How well do first-principles methods describe dolomite-type BaB2TiO6?

### Lattice constant c
| source | value | notes |
|---|---|---|
| DFT-PBE | 16.83 Å | calculated |
| DFT-r2SCAN | 16.4 Å | calculated |
| DFT-PBEsol | 16.33 Å | calculated |
| measured | 16.384 Å | diffraction |
| measured | 16.397 Å | single crystal, single-crystal X-ray diffraction |

### Static dielectric constant
| source | value | notes |
|---|---|---|
| DFT-PBE | 18.67 | calculated |
| DFT-PBEsol | 18.14 | calculated |
| r2SCANh | 16 | calculated |
| DFT-HSE06 | 16.5 | calculated |
| DFT-r2SCAN | 16.7 | calculated |
| r2SCAN+rVV10 | 16.3 | calculated |
| measured | 11.5 | ceramic, microwave frequency |

### Lattice constant a
| source | value | notes |
|---|---|---|
| DFT-PBE | 5.072 Å | calculated |
| DFT-r2SCAN | 5.044 Å | calculated |
| DFT-PBEsol | 5.036 Å | calculated |
| measured | 5.021 Å | diffraction |
| measured | 5.026 Å | single crystal, single-crystal X-ray diffraction |

### Volume
| source | value | notes |
|---|---|---|
| DFT-r2SCAN | 12.03 Å³/atom | calculated |
| r2SCANh | 11.96 Å³/atom | calculated |
| DFT-PBE | 12.41 Å³/atom | calculated |
| AFQMC on the volume (with the RPA's size correction) | 11.94 Å³/atom | calculated |
| PET-MAD-S 1.6 (machine-learned potential) | 12.05 Å³/atom | calculated |
| SevenNet-0 (machine-learned potential) | 12.47 Å³/atom | calculated |
| MACE-MPA-0 (machine-learned potential) | 12.43 Å³/atom | calculated |
| DFT-PBEsol | 11.9 Å³/atom | calculated |
| r2SCAN+U | 12.07 Å³/atom | calculated |
| r2SCAN+rVV10 | 11.85 Å³/atom | calculated |
| WC | 11.94 Å³/atom | calculated |
| DFT-HSE06 | 12.08 Å³/atom | calculated |
| measured | 11.92 Å³/atom | diffraction |